Calculated properties

When Y2Se3 (P21/m) is calculated with PBEsol (remark: doubtful), the low-frequency dielectric constant is 15.
We ran r²SCAN on Zn3PbTeSe2S (Pm) and found that its harmonic average of the effective mass of holes over crystal directions is 0.686 m_e, its max. Γ phonon freq. (computed cell) is 306.0 cm⁻¹ and its mixing energy relative to PbZn3TeSe3 and PbZn3TeS3 in the Pm structure is -9.720 meV per atom.
We ran r²SCAN on Y4GeO8 (C2/m) (remark: without LO-TO splitting) and found that its highest optical phonon frequency at Γ is 761 cm⁻¹.
When IrLiTl2Cl6 (I4/m) is calculated with LDA (remark: doubtful: it includes the strain energy of another functional's geometry), the ΔEf is -1.1 eV atom⁻¹.
We ran PBEsol on MgCdZnTe2Se (C2) (remark: doubtful) and found that its low-frequency dielectric constant is 10.
We ran PET-MAD-S 1.6 (machine-learned potential) on Pb3S2Te (P-3m1) and found that its atomic volume is 29 Å^3/atom.
When Hg4AuZr (P6/mmm) is calculated with SevenNet-l3i5 (machine-learned potential), the atomic volume is 22 Å^3/atom.
When TlRb2NaCl6 (R-3) is calculated with r²SCAN, the mean high-frequency relative permittivity is 2.854 and the directionally averaged long-wavelength refractive index is 1.689.
We ran LDA on Ti3S3Se2Te (R3) (+3.6% strain applied along the [0001] axis) and found that its frequency of the lowest Γ-point optical mode (negative values denote imaginary frequencies) is 106.5 cm⁻¹.
When ZnCd2MgO4 (Amm2) is calculated with r²SCAN, the conduction-band effective mass is 0.17 m_e.
When GaIrCu2 (P4/mmm) is calculated with r²SCAN, the theoretical density is 12.62 g/cm^3, the average nearest-neighbor distance ⟨dNN⟩ is 2.571 Å, the length of lattice vector a is 3.636 Å, the unit cell dimension c is 3.871 Å and the average nearest-neighbor distance at the 12-coordinate Ga site is 2.628 Å.
We ran MACE-MPA-0 (machine-learned potential) on InZn2Rh (I-4m2) and found that its frequency of the lowest Γ-point optical mode (negative values denote imaginary frequencies) is 91.97 cm⁻¹.
We ran PBEsol on hcp Al (-1.6% strain applied along the [0001] axis) and found that its frequency of the lowest Γ-point optical mode (negative values denote imaginary frequencies) is 156.1 cm⁻¹.
When Zn3SSe2 (P3m1) is calculated with revM11, the theoretical direct band gap is 7.069 eV.
When PbNiFe2 (F-43m) is calculated with PET-OMat-S (machine-learned potential), the ΔEf is 0.3 eV atom⁻¹.
When Sn4Ni3 (C2/m) (at a pressure of 20 GPa) is calculated with r²SCAN, the longest Ni–neighbour distance in the first coordination sphere is 2.624 Å and the volumetric change is -12.14 %.
When SnAgGe (F-43m) is calculated with PBEsol, the ΔEf is 0.1 eV atom⁻¹.
When ZnSiAs2 (R3m) is calculated with HSE06 (remark: without LO-TO splitting), the highest optical phonon frequency at Γ is 454 cm⁻¹.
When Cu3AuSc4 (P4/mmm) is calculated with PET-MAD-S 1.6 (machine-learned potential), the frequency of the lowest Γ-point optical mode (negative values denote imaginary frequencies) is 28.78 cm⁻¹.
We ran LDA on Y2C3N6 (C2/m) and found that its theoretical direct band gap is 2.498 eV.
When PdO2 (P-3m1) is calculated with r²SCAN+rVV10, the conduction-band effective mass is 0.72 m_e.
When two-layer pseudowollastonite (CaSiO3) is calculated with PBEsol, the atomic volume is 13 Å^3/atom. In the lab, it shows a volume of 13.27 Å³/atom (diffraction).
When Au2BaSiSe2Te2 (C2) is calculated with PBEsol, the theoretical direct band gap is 0.490 eV.
When AlAg5F8 (C2/m) is calculated with LDA (remark: doubtful: it includes the strain energy of another functional's geometry), the ΔEf is -1.7 eV atom⁻¹.